At the HSE06+BSE level, orthorhombic lithium tantalum niobium oxide Li₂TaNbO₆ (Imm2) shows a binding energy of the lowest direct exciton of 0.462 eV and a refractive index at 589 nm with excitons of 2.160.
At the DD-RSH-CAM level, Sn4GeS5 (I4) shows a computed smallest direct gap of 0.608 eV.
At the optB86b-vdW level, monoclinic Sc-Co-Ru-Ir compound Sc₂CoRu₂Ir (C2/m) shows a density of states within about 0.4 eV of the Fermi level of 1.012 states/eV per atom, a spin polarisation near the Fermi level of -14.22 % and a largest spin moment on one atom of 0.662 μB.
According to SevenNet-0 (machine-learned potential), cubic Ba₂BiTaO₆ (Fm-3m) has a volume of 16.4 Å³/atom.
At the r2SCAN+rVV10 level, cubic scandium zirconium nitride ScZr₃N (Pm-3m) shows a density of states within about 0.2 eV of the Fermi level of 0.887 states/eV per atom.
At the GGA-PBEsol level, orthorhombic strontium peroxide (SrO₂) (Immm) shows a volume of 14.9 Å³/atom. In the lab, SrO2 (I4/mmm) shows a volume of 13.76 Å³/atom (diffraction).
According to r²SCAN, monoclinic W₂MoS₅Se (Cm) (remark: doubtful) has an electron effective mass of 0.64 m_e.
At the mBEEF level, tetragonal BaPdGeSi₂ (I4mm) shows a density of states within about 0.2 eV of the Fermi level of 0.346 states/eV per atom.
At the GGA-PBEsol level, cubic Nb-Ru-Cu-Al compound NbRuCuAl (F-43m) shows an elastic constant C44 of 83.13 GPa, a Poisson's ratio (Hill average) of 0.397, a longitudinal speed of sound in a polycrystal of 5.623 km/s, a transverse speed of sound in a polycrystal of 2.324 km/s and an elastic Debye temperature of 323.1 K.
At the r²SCAN level, rhombohedral BTO (uniaxial [11-20] strain of +0.75%) shows an energy relative to the unstrained cell of 0.284 meV/atom and a uniaxial stress, positive in tension of 0.896 GPa.
At the r2SCAN+SOC level, tetragonal Y-Ta-Rh compound YTa₂Rh₃ (P4/mmm) shows a density of states within about 0.2 eV of the Fermi level of 0.911 states/eV per atom.
According to LDA, cubic Cu-Ti compound Cu₃Ti (Fm-3m) has a computed band gap of 0.00 eV.
At the GGA-PBEsol level, trigonal sodium barium sulfide Na₂BaS₂ (P-3m1) (remark: without LO-TO splitting) shows a highest zone-center phonon of 220 cm-1.
According to HSEsol, cubic Pd-Ni-In-Sn compound PdNiInSn (F-43m) has a density of states within about 0.2 eV of the Fermi level of 0.214 states/eV per atom and a mean Fermi velocity of 12.13 10⁵ m/s.
According to MS1, MgZnGeO4 (Cmc21) has an electron effective mass of 0.27 m_e.
At the optB88-vdW level, orthorhombic Pb₃S₂Se (Cmcm) shows an electron effective mass of 0.14 m_e.